ZrZn5 in P2/m / HSE / volume: 16.2 Å³/atom
Ti$_{3}$Al (trititanium aluminide) in Pmmn, No. 59 / GGA-PBEsol / volume: 16.2 Å³/atom; vs measured: Ti3Al (P63/mmc): volume 16.72 Å³/atom (300 K, diffraction)
HfTiGeSi$_{3}$ in C2, No. 5 / GAM / volume: 14.2 Å³/atom
KNaYScSe4 in P2/m / r2SCAN+D3(BJ) / volume: 25.8 Å³/atom
ordered PtSe$_{0.75}$S$_{0.25}$ in I$\bar{4}$2m, No. 121 / SG4 / volume: 20.4 Å³/atom
Pb4CdSTe4 in R-3m, +2% uniaxial strain along [1-100] / DFT-LDA / volume: 29.5 Å³/atom
In$_{2}$TeS$_{4}$ in C2/m, No. 12, -1.5% biaxial strain parallel to (001) / rVV10 / volume: 26.4 Å³/atom
Zr$_{3}$NbC$_{2}$N$_{2}$ in P$\bar{6}$m2, No. 187 / r²SCAN / volume: 12.1 Å³/atom
MgZn2WN4 in I-42m / r²SCAN / volume: 12.4 Å³/atom
B4 magnesium selenide / r2SCAN+rVV10 / volume: 26.0 Å³/atom
Ag$_{5}$H$_{4}$F in R$\bar{3}$m, No. 166 / OFR2 / volume: 10.9 Å³/atom
SrO in P63/mmc, started as P63/mmc / r²SCAN / volume: 20.4 Å³/atom; vs measured: SrO (Fm-3m): volume 17.18 Å³/atom (diffraction)
Pb$_{2}$HfZrO$_{6}$ in P1, No. 1, 6 GPa / HISS / volume: 13.7 Å³/atom
LaAl2B2 in P-3m1 / GGA-PBEsol / volume: 16.1 Å³/atom
Ca$_{3}$Zn$_{3}$S$_{5}$Se in P3m1, No. 156 / r²SCAN / volume: 25.4 Å³/atom
ZnSiBi$_{2}$ in I$\bar{4}$2d, No. 122 / r2SCAN+SOC / volume: 30.8 Å³/atom